Crystal	Space group	Case	Method	Remark	Theoretical energy gap [eV]	measured
S2 Se3 Sn8 Te3	Pmm2	-	PBEsol	doubtful: the gap is so narrow that the bands may be crossed or inverted	0.03	-
S1 Se1 Sn1	P3m1	-	PBEsol+D3	-	0.52	S1 Se1 Sn1 (alloy, P-3m1): band gap = 1.59 eV (nanostructure, diffuse reflectance)
Cu2InAlTe4	I-4	-	optB88-vdW	-	0.41	-
orthorhombic ZnSiN2	Pna21	+1.5% uniaxial strain along [100]	PBE+D3(BJ)	-	3.33	-
Ba2 P2 Pb1	Cmc2₁	same cell size and shape as Ba₂PbAs₂	WC	-	0.29	-
Ge1 Pt6 Ta1	P4/mmm	1.5 GPa	PBE	-	0.00	-
IrPtO4	P-3m1	-0.8% biaxial strain in the (0001) plane	PBEsol	-	0.00	-
Al1 O3 Y1	R3̄c	-	HSE06@PBE	-	7.03	-
C2 Ta1 Ti1	Pmmn	under +1.5% shear between [001] and [100]	WC	-	0.00	-
Hg1 Mg1 Se1 Te1	Pmm2	-	LDA	-	0.21	-
Au1 Br3 Cs1	C2/m	-	HSE06	-	1.09	Au1 Br3 Cs1 (I4/mmm): band gap = 1.6 eV
Co4 Ge1 Si3	R3	3 GPa	HSEsol	-	0.00	-
Sb2 Sn1 Te4	-	2D form, +2.4% in-plane biaxial strain	HSE06	-	0.75	-
C15 ZrMn₂	-	-	PW91	-	0.00	-
Al1 Ga1 In2 Se6	R3	-	r²SCAN+rVV10	-	0.22	-
InGaS2	-	sheet	HSE06@PBE	-	2.94	-